DFT results

With SOGGA, we obtain for HfAlGe (Cmcm) a volume per atom of 17.3 Å^3/atom.
Calculations on NaCl3 (R-3m, rhombohedral) (+0.5% [1-100] uniaxial strain) with MS1 (remark: doubtful: the cells may differ in a second way, such as a distortion that only some of them made, so their differences needn't come from the stated change) yield a volume per atom of 29.6 Å^3/atom.
With MACE-MPA-0 (machine-learned potential), we obtain for Mg2SrBaSi2 (P4mm, tetragonal) a volume per atom of 27.4 Å^3/atom.
With rVV10, we obtain for C8H8ClNO6 (P-1) (at 2 GPa) a volume per atom of 9.0 Å^3/atom. As measured, C8H8ClNO6 (P-1) at ambient pressure has a volume of 10.37 Å³/atom (223 K, diffraction).
With rev-vdW-DF2, we obtain for SnS2O8 (C2/m, monoclinic) (external pressure of 1 GPa) a volume per atom of 12.7 Å^3/atom.
With MACE-MPA-0 (machine-learned potential), we obtain for Zn2Cd2SeTe3 (P-4m2, tetragonal) a volume per atom of 31.4 Å^3/atom.
With MACE-MPA-0 (machine-learned potential), we obtain for CuNiLa2Si4 (Amm2, orthorhombic) (ε_biax = +1.2% in the (001) plane) a volume per atom of 18.8 Å^3/atom.
With optB88-vdW, we obtain for CS2 (Pbcn, orthorhombic) (external pressure of 2 GPa) a volume per atom of 22.1 Å^3/atom.
With DFT-r2SCAN, we obtain for thortveitite-type Sc2Ge2O7 (C2/m, monoclinic) a volume per atom of 12.6 Å^3/atom.
Calculations on Pb2Cd2SeTe3 (Pmm2) with DFT-PBEsol yield a volume per atom of 28.9 Å^3/atom.
Calculations on AgCu5Se (P4/mmm, tetragonal) with SG4 yield a volume per atom of 13.9 Å^3/atom.
With DFT (LDA), we obtain for SnPbSeTe (P3m1, trigonal) a volume per atom of 34.2 Å^3/atom.